Computed values

1. Nb$_3$Te(100)/TiO$_2$(112) (I4$_1$/amd): r2SCAN+rVV10 shortest nearest-neighbour distance across the interface 2.07 Å, dipole potential step across the interface -1.64 eV
2. MgTi3N (space group Pm-3m), (100) surface: DFT-r2SCAN surface formation energy 1.8 J/m^2
3. Hf3V3BeGe2 (space group P-62m): DFT-PBEsol crystal density 9.96 g/cm³, E$_{compound}$ − E$_{competing}$ phases 27 meV per atom, DOS(E$_F$) 0.29 per eV per atom
4. NaSi2N3 (space group P31): HSEsol cell volume per atom 10 Å3/atom [observed: NaSi2N3 (Cmc21): volume 10.59 Å³/atom (293 K, diffraction)]